First-principles data

monoclinic N6 Nd1 Pr1 W2 [No. 11] / r2SCANh, of the electrons alone, at long wavelengths / double refraction 0.144 / optical refractive index 2.498
tetragonal LLF (LiLuF4) [No. 112] / r2SCAN, of the electrons alone, at long wavelengths / double refraction 0.031 / optical refractive index 1.511 [experiment: LiLuF4 (scheelite, I41/a): refractive index 1.468 (at 632.8 nm, in the basal plane, 300 K)]
monoclinic magnesium tungstate (MgWO4) [No. 12] / r2SCAN+U, of the electrons alone, at long wavelengths / double refraction 0.076 / optical refractive index 1.834 [experiment: MgWO4 (P2/c): refractive index 2.0478 (at 633 nm, middle principal value, prism coupler)]
tetragonal Hf3 O8 Ti1 [No. 121] / r2SCAN, of the electrons alone, at long wavelengths / double refraction 0.130 / optical refractive index 2.235
tetragonal Mg1 O9 V4 [No. 85] / HSE06, on the structure from r2SCAN+U, of the electrons alone, at long wavelengths / double refraction 0.032 / optical refractive index 1.960
calciborite (CaB2O4) [Pccn] / r2SCAN, of the electrons alone, at long wavelengths / double refraction 0.084 / optical refractive index 1.661
Ca2V2O7 [Ima2] / r2SCAN, of the electrons alone, at long wavelengths / double refraction 0.182 / optical refractive index 2.304
BeAl2SiN4 [I-4] / r2SCAN, of the electrons alone, at long wavelengths / double refraction 0.000 / optical refractive index 2.066
SiO2 [Pna21] / r2SCAN, of the electrons alone, at long wavelengths / double refraction 0.003 / optical refractive index 1.467 [experiment: SiO2 (quartz, P3121): size of the birefringence 0.009 (approximate value), refractive index 1.553 (at 589.3 nm, 293 K)]
KTe2O6 [R-3m] / r2SCAN, of the electrons alone, at long wavelengths / double refraction 0.329 / optical refractive index 2.297
monoclinic Bi2 O9 Ti3 [No. 15] / r2SCANh, of the electrons alone, at long wavelengths / double refraction 0.119 / optical refractive index 2.469
monoclinic K1 S5 Sb3 [No. 14] / r2SCAN, of the electrons alone, at long wavelengths / double refraction 0.584 / optical refractive index 2.798
rhombohedral Au8 S16 Sc7 Y1 [No. 166] / r2SCANh, of the electrons alone, at long wavelengths / double refraction 0.359 / optical refractive index 2.530
tetragonal Ca2 Hf1 N4 Zr1 [No. 119] / r2SCAN, of the electrons alone, at long wavelengths / double refraction 0.326 / optical refractive index 3.057
rhombohedral bismuth indate (BiInO3) [No. 161] / r2SCAN, of the electrons alone, at long wavelengths / double refraction 0.079 / optical refractive index 2.309
monoclinic Ba1 O13 Ti4 Zr2 [No. 12] / r2SCANh, of the electrons alone, at long wavelengths / double refraction 0.063 / optical refractive index 2.095
Cu2B2SeS3 [C2] / r2SCAN, of the electrons alone, at long wavelengths / double refraction 0.085 / optical refractive index 2.842
LiBiSe2 [Fd-3m] / r2SCAN, of the electrons alone, at long wavelengths / double refraction 0.000 / optical refractive index 3.233
triclinic Br3 F13 Sr2 [No. 2] / PBE0, of the electrons alone, at long wavelengths / double refraction 0.093 / optical refractive index 1.445
K2CdSnTeSeS2 [P1] / r2SCANh, of the electrons alone, at long wavelengths / double refraction 0.359 / optical refractive index 2.223
GdB3O6 [P-6c2] / HSE06, on the structure from r2SCAN, of the electrons alone, at long wavelengths / double refraction 0.019 / optical refractive index 1.483
HBO2 [P21/c] / r2SCAN, of the electrons alone, at long wavelengths / double refraction 0.150 / optical refractive index 1.534 [experiment: refractive index 1.57 (at 589 nm, middle principal value)]
LaGeTaO6 [P312] / r2SCAN, of the electrons alone, at long wavelengths / double refraction 0.121 / optical refractive index 2.013
tetragonal B2 O7 Si1 Sr2 [No. 113] / r2SCAN, of the electrons alone, at long wavelengths / double refraction 0.011 / optical refractive index 1.730